rhombohedral CaPdAs$_2$O$_6$ in R3, #146 by DFT (PBEsol) (remark: doubtful: the cell may not be fully relaxed) => electron effective mass m* 1.07 m0
orthorhombic Ga$_2$AlN$_3$ in Cmc2$_1$, #36 by PBEsol+D3(BJ) => calculated band gap E$_g$ 2.75 eV [experimental value: Ga2AlN3 (alloy, P63mc): band gap 4.09 eV (film, photoluminescence peak)]
Sc2YAlN4 in P3m1 by r2SCAN meta-GGA => harmonic mean of the directional hole effective masses 0.715 m0
hexagonal Ni$_3$Sn by DFT (PBEsol) => e-ph resistivity at 300 K (I ∥ ab) 16.34 micro-ohm cm, c-axis resistivity due to electron-phonon scattering at 300 K 6.478 micro-ohm cm, electron-phonon interaction constant lambda 0.148, mean free path of electrons at 300 K 12.93 nm [experimental value: resistivity 6.5 μΩ cm (single crystal, 300 K, resistivity with current along c)]
tetragonal ZrTaSi in I4/mmm, #139 by DFT (PBEsol) => DOS within ~0.2 eV of E$_F$ 0.498 states/eV per atom, Hill-averaged shear modulus G$_H$ 66.21 GPa, aggregate Young's modulus Y (VRH) 175.3 GPa, Drude plasma energy ħω_p averaged over directions 4.333 eV, in-plane Drude plasma frequency 4.682 eV, Drude ħω_p (c-axis component) 3.535 eV
trigonal BaLaZn$_2$In$_2$ in P$\bar{3}$m1, #164 by AM05 => formation energy per atom -0.43 eV/atom
tetragonal zinc(II) sulfide in I4/m, #87 by RS-DDH+SOC => calculated minimum vertical band gap 3.789 eV [experimental value: ZnS (sphalerite, F-43m): band gap 3.6 eV]
rhombohedral BaCaS$_2$ in R$\bar{3}$m, #166, -0.8% biaxial strain parallel to (0001) by WC => min. optical phonon freq. at Γ (imag. as negative) 111.5 1/cm
cubic SrCaAuP in F$\bar{4}$3m, #216 by BEEF-vdW => calculated minimum vertical band gap 0.802 eV
rhombohedral MgHg$_6$Te$_7$ in R3m, #160 by r2SCAN meta-GGA => volume per atom 35.3 Å3/atom
cubic TiRuAl$_2$ in F$\bar{4}$3m, #216, under 4 GPa by r2SCAN meta-GGA => length of lattice vector a 6.073 Å, crystal density 6.017 g/cm3, nearest-neighbor distance averaged over all atoms 2.630 Å, minimum first-shell coordination distance d$_{min}$ of Ru 2.630 Å, maximum first-shell Ru–neighbour separation r$_{max}$ 2.630 Å, (V − V$_0$)/V$_0$ -2.160 %
rhombohedral BiSbSe$_3$ in R3m, #160, under 3 GPa by DFT-LDA (remark: without LO-TO splitting) => top zone-centre optical mode 203 1/cm
tetragonal Cu$_2$InO$_4$ in I4$_1$/a, #88 by DFT (PBEsol) (remark: doubtful) => Hill-averaged shear modulus G$_H$ 56.20 GPa, aggregate Young's modulus Y (VRH) 151.9 GPa, elastic modulus C$_{11}$ 253.2 GPa, elastic modulus C$_{12}$ 128.3 GPa, elastic modulus C$_{13}$ 115.6 GPa, elastic modulus C$_{33}$ 314.1 GPa
3C-carborundum, -0.5% biaxial strain parallel to (111) by MACE-MPA-0 (machine-learned potential) (remark: without LO-TO splitting) => top zone-centre optical mode 754 1/cm [experimental value: unstrained SiC (3C (zinc blende), F-43m): highest zone-centre phonon 797.5 cm⁻¹ (292 K, FTIR reflectance)]
orthorhombic W$_2$MoSi$_6$ in C222, #21 by DFT (PBEsol) (remark: without LO-TO splitting) => top zone-centre optical mode 422 1/cm
orthorhombic BaCaCuAg in Amm2, #38, lattice fixed to that of BaCaAuAg by DFT (PBEsol) => electron-phonon resistivity at 300 K 25.6 micro-ohm cm